PbSeO3 [P21/m] by r2SCAN+rVV10 -> hole self-trapping energy 0.21 eV, depth of the self-trapped hole's level 1.10 eV
YBiSc2(BO3)4 [R-3] by r2SCAN meta-GGA -> density 4.64 g/cm³, energy above competing phases 5 meV/atom, cohesive energy 6.64 eV/atom
orthorhombic Co<sub>2</sub>Sc<sub>3</sub>Si<sub>3</sub> (010) surface [Cmcm, No. 63] by r2SCAN meta-GGA -> adsorption energy of H2O by r2SCAN -0.97 eV, adsorption energy of NH3 by r2SCAN -1.07 eV, adsorption energy of H2O less that of NH3 by r2SCAN 0.10 eV
cubic Mg<sub>23</sub>Sc<sub>4</sub> [F-43m, No. 216], interstitial hydrogen atom (H<sub>i</sub>) by r2SCAN meta-GGA -> change of the cell's net moment with one H atom added 0.00 μB
hexagonal MgS [P6<sub>3</sub>/mmc, No. 194] by HSE06 hybrid DFT -> theoretical least direct gap 4.71 eV
hexagonal Zr<sub>2</sub>ScN<sub>2</sub>Te [P6<sub>3</sub>/mmc, No. 194] by r2SCAN meta-GGA -> shear modulus 86 GPa, Young's modulus 220 GPa
cubic TaAlBa<sub>2</sub>O<sub>6</sub> (110) surface [Fm-3m, No. 225] by r2SCAN meta-GGA -> surface energy 1.2 J/m2
Hf3O [R-3c] by r2SCAN meta-GGA -> volume 17 Å³/atom
LiMg2Cu3 [P63/mmc], (0001) surface by RPBE -> adsorption energy of CO by RPBE -0.27 eV
trigonal Zn<sub>5</sub>MgO<sub>6</sub> [P31m, No. 157] by HSE06 hybrid DFT -> volume 12 Å³/atom
Lu2CdS4 [Fd-3m] by r2SCAN meta-GGA -> density 5.78 g/cm³, energy above competing phases -23 meV/atom, cohesive energy 4.97 eV/atom; vs measured: density = 5.85 g/cm³ (spinel)
monoclinic Bi<sub>9</sub>Lu<sub>6</sub>PbTe<sub>24</sub> [Cm, No. 8] by r2SCAN+rVV10 -> shear modulus 16 GPa, Young's modulus 41 GPa
trigonal AgLiF<sub>6</sub> [P-31c, No. 163] by r2SCAN+rVV10 -> density 3.79 g/cm³, energy above competing phases 32 meV/atom, cohesive energy 2.71 eV/atom
MgPt2Sn3 [P-4m2], (101) surface, slab: large by the study of adsorption in BEEF-vdW (on RPBE's structures) -> spread of the adsorption energy of O over BEEF-vdW's ensemble 0.70 eV, spread of the adsorption energy of CO over BEEF-vdW's ensemble 0.13 eV, spread of the adsorption energy of O less that of CO over BEEF-vdW's ensemble 0.77 eV
Ti3Pt2N2 [R-3m] by r2SCAN meta-GGA -> energy of formation -1.4 eV/atom
Ca4Ru6O19 [I23] by r2SCAN meta-GGA -> volume 13 Å³/atom
orthorhombic MoZnTeO<sub>6</sub> [P2<sub>1</sub>2<sub>1</sub>2, No. 18] by r2SCAN+D4 -> volume 13 Å³/atom; vs measured: volume = 13.16 Å³/atom (293 K, diffraction)
InTeI [P21/c], Zn on In's site by the study of a defect (r2SCAN+rVV10, against HSE06's band edges, with one trapped carrier's self-interaction removed) -> defect's formation energy in mid-gap, under the growth that favours it 0.57 eV, peak energy of the acceptor's emission 0.67 eV, defect's classical barrier to capture 0.11 eV
tetragonal Ir<sub>2</sub>Mn<sub>4</sub>KAs<sub>2</sub> [P4/mmm, No. 123] by r2SCAN meta-GGA -> volume 18 Å³/atom
trigonal Sc<sub>27</sub>GeN<sub>24</sub> [P3m1, No. 156] by r2SCAN meta-GGA -> energy of formation -2.0 eV/atom
tetragonal Zn<sub>16</sub>Ge<sub>15</sub>Sb<sub>32</sub>Po [P-4, No. 81] by HSEsol -> energy of formation 0.0 eV/atom
triclinic NiBa<sub>2</sub>Ge<sub>2</sub> [P-1, No. 2] by r2SCAN meta-GGA -> shear modulus 16 GPa, Young's modulus 41 GPa
monoclinic VGaF<sub>5</sub> [C2/c, No. 15] by r2SCAN+U -> density 4.17 g/cm³, energy above competing phases 43 meV/atom
monoclinic GaPbF<sub>7</sub> [C2/m, No. 12] by r2SCAN+rVV10 -> volume 12 Å³/atom
low-temperature monoclinic BiPO<sub>4</sub> by r2SCAN meta-GGA -> net moment 0.0 μB/atom
trigonal Ru<sub>9</sub>Li [P-3m1, No. 164] by r2SCAN meta-GGA -> volume 14 Å³/atom
monoclinic Ti<sub>5</sub>O<sub>9</sub> [Cm, No. 8] by r2SCAN meta-GGA (remark: the magnetic order is undecided) -> lead of parallel spins over the best other order 4 meV per magnetic atom
orthorhombic Al<sub>2</sub>Ca<sub>2</sub>SiO<sub>7</sub> [P2<sub>1</sub>2<sub>1</sub>2<sub>1</sub>, No. 19] by r2SCAN meta-GGA -> shear modulus 55 GPa, Young's modulus 142 GPa
cubic Ga<sub>3</sub>Ni<sub>20</sub>B<sub>6</sub> (110) surface [Fm-3m, No. 225], no spin by r2SCAN meta-GGA -> surface energy 2.4 J/m2
cubic Ta<sub>2</sub>Zr<sub>7</sub>N<sub>9</sub> [Fm-3m, No. 225] by r2SCAN meta-GGA -> net moment 0.0 μB/atom
ScMo2In2C2 [P63/mmc] by r2SCAN meta-GGA -> energy above competing phases 8 meV/atom, states at Fermi level 0.54 per eV per atom
orthorhombic Ru<sub>7</sub>Zr<sub>4</sub>Si<sub>2</sub>Sb<sub>2</sub> (110) surface [Cmm2, No. 35] by DFT (PBEsol) -> surface energy 1.9 J/m2